Simulation summary

crystal; space group; system; method; remark; result; expt.
SrLaNiTaO₆(010) slab; Cm, no. 8; -; r2SCAN+U; -; surface formation energy 1.49 J m⁻²; -
Zr₂Pd; I4/mcm, no. 140; neutral missing Pd atom (VPd); r²SCAN; -; net magnetic moment of the vacancy supercell relative to the pristine supercell 0.00 μB; -
Na6PdPb2; R-3m; -; r²SCAN; -; theoretical bandgap 0.00 eV; -
FeNi₂; I4₁/amd, no. 141; neutral missing Ni atom (VNi), nickel chemical potential at its upper limit; r²SCAN; -; E_form 1.73 eV; -
Zn(NO3)2; Pa-3; -; r²SCAN; -; "density 3.00 g cm⁻³; formation energy with respect to competing phases 6 meV/atom; E_coh per atom 3.70 eV/atom"; -
C14 NbFe₂; -; -; r²SCAN; -; "maximum local magnetic moment 2.61 μB; magnetisation μ0M 1.26 T; unsigned degree of spin polarisation at EF 44 %; lowest energy among non-FM spin configurations, referenced to FM 25 meV per magnetic atom"; -
orthorhombic LuAP; -; neutral missing Lu atom (VLu); r²SCAN; -; net magnetic moment of the vacancy supercell relative to the pristine supercell 3 μB; -
Mn₇GeN₂; Fm3̄m, no. 225; -; r2SCAN+rVV10; -; "maximum local magnetic moment 3.92 μB; magnetisation μ0M 0.32 T; unsigned degree of spin polarisation at EF 9 %; lowest energy among non-FM spin configurations, referenced to FM -84 meV per magnetic atom"; -
Sm₃Ga₄; Immm, no. 71; -; r²SCAN; "4f moments left out; the magnetic order is undecided"; "maximum local magnetic moment 0.13 μB; magnetisation μ0M 0.05 T; unsigned degree of spin polarisation at EF 24 %"; -
La₄Ti₃O₁₂; R3̄, no. 148; -; r2SCAN0; -; theoretical bandgap 5.73 eV; band gap 3.95 eV (powder, diffuse reflectance onset)
CsCuZrSe3; Cmcm; -; r²SCAN; -; lowest E_f (antisite pair) 1.98 eV; -
Cd₃BeTe₄; P4̄3m, no. 215; -; HSE; -; V/N 31.7 Å³ per atom; -
AgBiOS(111) slab; P4/nmm, no. 129; -; r2SCAN+rVV10; -; surface formation energy 0.82 J m⁻²; -
hafnium oxide (HfO₂); Pca2₁, no. 29; -; HSE; -; theoretical bandgap 6.08 eV; HfO2 (phase not stated): band gap 5.68 eV
Sr₃MoO₆(213̄4) slab; R3̄, no. 148; -; band alignment (HSE06, as a correction to r2SCAN+rVV10); about 0.5 eV less on a face of like energy; "lowest carrier injection barrier from CdTe calculated with the HSE06 hybrid functional -0.01 eV; HSE06 valence band offset (hole barrier) from CdTe at the most stable surface -0.01 eV"; -
NdMn₁₂(110) slab; I4̄m2, no. 119; -; r²SCAN; -; "H adsorption energy (r2SCAN) -0.71 eV; N adsorption energy (r2SCAN) -2.12 eV; E_ads(H) − E_ads(N) (r2SCAN) 1.41 eV"; -